Simulation summary

Task: estimate the r2SCAN+rVV10 result for C36H16F10O2 in P-1, No. 2.
Answer: mean Bader basin volume (C) 9.4 Å³, mean Bader basin volume (H) 6.1 Å³, mean Bader basin volume (O) 18.4 Å³ and mean Bader basin volume (F) 14.8 Å³

Q: What does r2SCAN give for BaPt4B4 in I4/m, No. 87?
A: The interband ε2 (3 eV) is 13 and the interband ε2 (5 eV) is 6.2.

Q: What does r2SCAN give for VW3Mo8 in Immm, No. 71?
A: The electrons per atom (filled shells, V 3d) is 3.8, the band centre from the Fermi level (filled shells, V 3d) is -1.99 eV, the electrons per atom (filled shells, W 5d) is 4.8, the band centre from the Fermi level (filled shells, W 5d) is -3.06 eV, the electrons per atom (filled shells, Mo 4d) is 5.2 and the band centre from the Fermi level (filled shells, Mo 4d) is -2.91 eV.

Q: What does r2SCAN+U give for Ra2UHfO6 in Fm-3m, No. 225?
A: The volume is 16.5 Å³/atom.

Task: estimate the r2SCAN result for PdSnSe2 in Pmn2_1, No. 31.
Answer: permittivity at 633 nm (ε1) 7.4 and permittivity at 633 nm (ε2) 19

Task: estimate the r2SCAN result for Yb2MgSi2 in P4/mbm, No. 127.
Answer: colour CIELAB (L*) 70, colour CIELAB (a*) -2, colour CIELAB (b*) -3 and colour CIELAB (C*) 3

Task: estimate the r2SCAN+U result for Ca2Mn2Si3O12 in I41/acd.
Answer: mean Bader charge (Ca) 1.61 e, mean Bader charge (Mn) 2.10 e, mean Bader charge (Si) 3.30 e and mean Bader charge (O) -1.45 e

Q: What does r2SCAN give for Sr2CePuN4 in P2/m, No. 10?
A: The electron effective mass is 5.40 m_e.

Q: What does r2SCAN+U give for K4NaNp3O8 in R-3m, No. 166?
A: The states at the Fermi level is 0.13 per eV per atom.

Task: estimate the r2SCAN+U result for RbCuFe(PO4)2 in P2_1/c, No. 14.
Answer: shear modulus 45.6 GPa, Young's modulus 116 GPa, Poisson ratio 0.27, density 3.95 g/cm³, hydrostatic bulk modulus 77.7 GPa and universal anisotropy index 0.58

Task: estimate the r2SCAN result for CoAsTe in P2_1/c, No. 14.
Answer: field gradient Vzz (Co) 1.34 ×10²¹ V/m², field gradient's asymmetry (Co) 0.98, quadrupole coupling size (Co) 13.6 MHz, highest NQR line (Co) 2.61 MHz, field gradient Vzz (As) 21.2 ×10²¹ V/m² and field gradient's asymmetry (As) 0.05

Task: estimate the r2SCAN+rVV10 result for Sr2NiGa in R3m, No. 160.
Answer: volume 31.4 Å³/atom

Task: estimate the r2SCAN result for TaPd3Au2 in Cmmm, No. 65.
Answer: elastic constant (C44) 90.9 GPa, elastic constant (C55) 99.0 GPa and elastic constant (C66) 70.8 GPa

Q: What does r2SCAN give for Ba2ZnIn3Ga4 in P-4m2?
A: The interband ε2 (3 eV) is 16 and the interband ε2 (5 eV) is 4.7.

Q: What does r2SCAN+rVV10 give for K2Sc2ZrSe6 in C2/m, No. 12?
A: The formation energy is -1.82 eV/atom.

Experiment gives In2S3 (I41/amd) a density of 4.63 g/cm³ and a bulk modulus of 63 GPa (powder, high-pressure X-ray diffraction).
Task: estimate the r2SCAN+rVV10 result for In2S3 in Cmc2_1, No. 36.
Answer: shear modulus 15.9 GPa, Young's modulus 42.1 GPa, Poisson ratio 0.33, density 4.54 g/cm³, hydrostatic bulk modulus 34.8 GPa and universal anisotropy index 5.6

Q: What does r2SCAN give for Sc8Cu2In in C2/m, No. 12?
A: The plasma frequency is 1.46 eV, the rms Fermi velocity is 1.74 ×10⁵ m/s, the resistivity times mean free path is 42.9 ×10⁻¹⁶ Ω m², the lowest plasma frequency is 1.29 eV, the highest plasma frequency is 1.57 eV and the resistivity times mean free path along best axis is 38.5 ×10⁻¹⁶ Ω m².

Q: What does r2SCAN+rVV10 shifted to the HSE06 gap give for Tl2LaCeS4 in P2/m?
A: The theoretical onset above band gap is 0.33 eV, the onset of direct absorption at 10 per μm is 5.06 eV, the direct absorption at 589 nm is 0.00 per μm and the efficiency of an ideal solar cell 0.5 μm thick by direct absorption is 4.8 %.

Q: What does r2SCAN give for Ti2Fe5SiB2 in P4/mbm, No. 127?
A: The mean Bader charge (Ti) is 1.47 e, the mean Bader charge (Fe) is -0.30 e, the mean Bader charge (Si) is 0.05 e and the mean Bader charge (B) is -0.73 e.

Task: estimate the r2SCAN result for AcNiSn2 in Cmcm, No. 63.
Answer: states at the Fermi level 0.45 per eV per atom

Q: What does r2SCAN give for CsCuC2 in P4_2/mmc, No. 131?
A: The mean Bader basin volume (Cs) is 42.7 Å³, the mean Bader basin volume (Cu) is 29.8 Å³ and the mean Bader basin volume (C) is 19.1 Å³.

Task: estimate the HSE06 result for Cs4HfSe4 in I-42m.
Answer: theoretical band gap 3.69 eV

Q: What does r2SCAN give for BaSr4Au in C2/c, No. 15?
A: The nearest neighbours (Sr–Au) is 3.11 Å and the nearest neighbours (Ba–Sr) is 4.38 Å.

Task: estimate the r2SCAN+U result for LiCoCrO4 in C2/c, No. 15.
Answer: volume 9.6 Å³/atom

Task: estimate the r2SCAN shifted to the HSE06 gap result for Ba4GeN4 in P-1, No. 2.
Answer: refractive index at 589 nm (at 21° from b) 2.81, refractive index at 589 nm (at 11° from c) 2.93 and refractive index at 589 nm (at 51° from a) 3.00

Q: What does r2SCAN give for NaLi3Nb4O12 in Im-3, No. 204?
A: The formation energy is -2.76 eV/atom.

Q: What does r2SCAN+rVV10 give for Co2GeTa4Se12 in C2/m, No. 12?
A: The nearest neighbours (Co–Se) is 2.36 Å, the nearest neighbours (Ta–Se) is 2.50 Å and the nearest neighbours (Ge–Se) is 2.62 Å.

Task: estimate the r2SCAN result for MgTa3Ru4 in Pmmm.
Answer: interband ε2 (0.5 eV) 40, interband ε2 (0.75 eV) 33, interband ε2 (1 eV) 27, interband ε2 (1.25 eV) 23, interband ε2 (1.5 eV) 22 and interband ε2 (2 eV) 26

Q: What does r2SCAN give for Sr2InSi2 in P4/mbm, No. 127?
A: The mean Bader charge (Sr) is 1.31 e, the mean Bader charge (In) is -0.38 e and the mean Bader charge (Si) is -1.12 e.

Task: estimate the HSE06 result for Ra(H2S)(SH)2 in Pmc2_1, No. 26.
Answer: theoretical band gap 4.81 eV

Q: What does r2SCAN+rVV10 give for C20H24Mo2N2O8 in P-1, No. 2?
A: The elastic constant (C45) is -6.4 GPa, the elastic constant (C46) is -7.2 GPa and the elastic constant (C56) is 5.1 GPa.

Task: estimate the r2SCAN result for Y5Fe in C2/m.
Answer: plasma frequency 2.02 eV, rms Fermi velocity 2.43 ×10⁵ m/s, resistivity times mean free path 30.6 ×10⁻¹⁶ Ω m², lowest plasma frequency 1.44 eV, highest plasma frequency 2.43 eV and resistivity times mean free path along best axis 21.6 ×10⁻¹⁶ Ω m²